## SnIn$_{2}$Ag$_{4}$Sb (space group Pmm2, #25)
LAK results
remark: doubtful: it relaxed to a cell whose proportions differ from the given one's by over 8%
calculated band gap: 0.00 eV

## Ge4SSe2Te (space group Pm), -3% uniaxial strain along [010], other dimensions held
DFT (LDA) results
calculated band gap: 0.28 eV

## CuPb$_{2}$TeO$_{6}$ (space group I4/m, #87)
DFT-PBEsol results
calculated band gap: 0.29 eV

## ordered W0.5Mo0.5PBr (space group #187)
DFT (LDA) results
calculated band gap: 0.00 eV

## cuprite (Cu$_{2}$O)
DFT (LDA) results
calculated band gap: 0.65 eV
experiment: band gap 2.1 eV (direct)

## SnGeC2 (space group Cm), -0.5% biaxial strain in the (001) plane
DFT-PBEsol results
calculated band gap: 1.96 eV

## Al$_{2}$ScYO$_{6}$ (space group P$\bar{3}$m1, #164)
mBJ results
calculated band gap: 5.42 eV

## wurtzite BAs (space group P6$_{3}$mc, #186), biaxial ε$_{∥}$ = -1%, (0001) plane
WC results
calculated band gap: 1.08 eV
experiment: unstrained BAs (zincblende, F-43m): band gap 1.83 eV (single crystal, UV-Vis transmission)

## MoNb$_{3}$S$_{7}$Se (space group P3m1, #156), biaxial ε$_{∥}$ = +1%, (0001) plane
PBE+D3(BJ) results
calculated band gap: 0.00 eV

## NbTaTiC$_{3}$ (space group P$\bar{3}$m1, #164), 8 GPa
DFT (LDA) results
calculated band gap: 0.00 eV

## TlGaSeTe (space group Fmmm), +2% uniaxial strain along [100]
HSE06@PBE results
calculated band gap: 0.90 eV

## Mo$_{2}$W$_{2}$Se$_{3}$Te$_{5}$ (space group P3m1, #156)
DFT (LDA) results
calculated band gap: 0.44 eV